We ran LDA on InH2F (P4/mmm) and found that its mean atomic volume is 15 Å³ per atom.
We ran PBE on Er4FeGa12 (Im-3m) and found that its length of lattice vector a is 8.553 angstrom. Measurements on it find a = 8.472 Å.
We ran PBEsol on Al<sub>2</sub>Ga<sub>3</sub>InP<sub>6</sub> (P-4m2) (-2% (110) biaxial strain) and found that its lowest zone-center optical phonon frequency (negative if imaginary) is 58.03 cm-1.
When rock-salt TiN (Fm-3m) (+2.25% biaxial strain in the (001) plane) is calculated with PET-OMAD-S (machine-learned potential), the strain energy is 18.10 meV per atom and the direction-averaged in-plane stress σ<sub>ip</sub> (positive for tension) is 13.03 GPa.
We ran PBEsol on Co<sub>3</sub>W (Pmmm) (FM) and found that its magnetization M is 0.5 μB/atom.
When ZnMgSi<sub>2</sub>O<sub>6</sub> (Cm) is calculated with optB88-vdW, the average electron effective mass is 0.39 m0.
We ran PBEsol on SnSi<sub>6</sub>C<sub>7</sub> (R3m) ([0001] axis strained uniaxially by +2.4%) and found that its length of lattice vector a is 3.141 angstrom, its lattice parameter c is 55.59 angstrom, its ρ is 3.894 g/cm³, its mean nearest-neighbour (NN) spacing is 1.923 angstrom, its minimum first-shell distance around Si is 1.869 angstrom and its distance from Si to its farthest first-shell neighbor is 1.926 angstrom.
We ran PBE on YAlO3 (R32) (remark: doubtful: it includes the strain energy of another functional's geometry) and found that its formation energy is -3.1 eV atom⁻¹. When YAlO3 (perovskite, Pnma) is measured, the formation enthalpy is -1813.4 kJ/mol, or -3.7589 eV/atom (298 K).
When rhombohedral potassium metaniobate (under uniaxial strain of +2% in the [0001] direction, other dimensions fixed) is calculated with GW (G0W0@PBE), the theoretical energy band gap is 4.1 eV.
When Ti<sub>4</sub>WC<sub>5</sub> (R-3m) ([0001] axis strained uniaxially by +3.6%) is calculated with GFN1-xTB (tight binding), the mean atomic volume is 10 Å³ per atom.
When LiNiO2 (P4/mmm) (+0.75% biaxial strain in the (110) plane) is calculated with PBEsol, the magnetization M is 0.0 μB/atom.
When Pb8Se7Te (C2/m) (-2% biaxial strain in the (100) plane) is calculated with r2SCAN, the distance from Te to its farthest first-shell neighbor is 3.183 angstrom and the ε<sub>⊥</sub> (normal to the (100) plane) is 2.068 %.
We ran rev-vdW-DF2 on CoRh (P-6m2) and found that its formation energy is 0.1 eV atom⁻¹.
When InLiCs<sub>2</sub>Cl<sub>6</sub> (R-3m) (-0.8% (0001) biaxial strain) is calculated with r2SCAN, the length of lattice vector a is 7.277 angstrom, the lattice parameter c is 36.42 angstrom, the ρ is 3.580 g/cm³, the mean nearest-neighbour (NN) spacing is 2.753 angstrom, the minimum first-shell distance around In is 2.524 angstrom and the distance from In to its farthest first-shell neighbor is 2.529 angstrom. Measurements on unstrained InLiCs2Cl6 (R-3m) find a = 7.318, c = 36.24 Å (diffraction).
We ran HSE06 on spinel V<sub>3</sub>O<sub>4</sub> (+2.4% (001) biaxial strain) and found that its theoretical energy band gap is 0.0 eV.
When MoTiN<sub>2</sub> (R-3m) is calculated with PBEsol, the N(E) within ~0.2 eV of E<sub>F</sub> is 0.534 states/eV per atom and the average Fermi velocity is 5.540 10⁵ m/s.